At the GGA-PBEsol level, substitutional Cu on the Ni site in L10 FeNi (Cu doping level: 12.5%) shows a unit-cell edge length a of 2.467 Å, a length of lattice vector c of 3.559 Å, a ⟨d⟩ from the doped site to its 12 NNs of 2.494 Å and a change in cell volume per atom of 0.683 %. According to r2SCAN meta-GGA, a sheet of GaIn2Te4 (P3m1) (thickness 1 layer) (remark: doubtful) has an E_vac − EF of 4.03 eV. According to r2SCAN meta-GGA, the (11-20) surface plane of AlIn4P2As3 (R3m) (4.2-Å-thick slab) has an electron affinity of 3.53 eV. According to GGA-PBE, a neutral Al vacancy defect (4-fold site) in sillimanite (Al2SiO5) (simulation box of 32 atoms) has a total magnetic moment per cell of 3 Bohr magnetons and a highest spin magnetic moment among all atomic sites of 0.609 Bohr magnetons. At the GGA-PBE level, neutral antisite Ge on the Sn sublattice (next to 3 C and 1 Ge) in Sn2Si3C4Ge (Cm) (simulation box of 30 atoms) shows an average outward breathing displacement of the defect's nearest neighbours of -0.034 Å and a largest displacement of a host atom of 0.269 Å. According to GGA-PBE, ordered Rb3P0.5As0.5 (P-6m2) has a unit-cell edge length a of 6.102 Å, a length of lattice vector c of 10.75 Å, a mass density of 2.964 g/cc, an average nearest-neighbor distance ⟨dNN⟩ of 3.521 Å and a minimum nearest-neighbour distance of 3.498 Å. At the DFT-LDA level, substitutional Li on the Mg site (site 2 of 2) in Mg4GeSnO8 (P3m1) (1 out of 8) shows an energy of substitution of 4.53 eV. At the r2SCAN meta-GGA level, the (001) surface plane of VTa2C3 (Immm) (14.0-Å-thick slab) shows an E_vac − EF of 3.88 eV. At the GGA-PBE level, the (11-20) surface plane of Al5P3N2 (R3m) (3.6-Å-thick slab) shows an electron affinity of 3.56 eV. At the GGA-PBEsol level, a neutral Li vacancy defect (site 1 of 4) in Li4SiO4 (tetralithium silicate) (P-1) (simulation box of 54 atoms) shows a total magnetic moment per cell of 1 Bohr magnetons and a highest spin magnetic moment among all atomic sites of 0.160 Bohr magnetons. At the r²SCAN+rVV10 level, substitutional W on the Nb site (6-fold site) in Nb3B2 (P4/mbm) (1 out of 18) (remark: doubtful: it includes the strain energy of another functional's geometry) shows an energy of substitution of 0.56 eV. According to GGA-PBEsol, the (010) surface plane of α-calcium dihydride (5.3-Å-thick slab) has an E_vac − E_VBM of 4.31 eV. Measurements on bulk LiSi2N3 (Cmc21) find a band gap of 6.4 eV (powder). At the PBE0@PBE level, the (110) surface of LiSi2N3 (Cmc21) (13.8 Å film) shows a calculated bandgap energy of 5.78 eV. According to PET-MAD-S 1.6 (machine-learned potential), NbSe4 (P4/mcc) has a volume per atom of 23.0 Å^3/atom. According to PBE0@PBE, a (110) film of BaTe (barium monotelluride) (thickness of about 10 Å, with substitution of the outermost Ba by Cd) has a calculated bandgap energy of 1.57 eV. At the DFT-LDA level, AgCuNiSn (F-43m) (remark: doubtful: it includes the strain energy of another functional's geometry) shows a ΔEf of 0.06 eV atom⁻¹.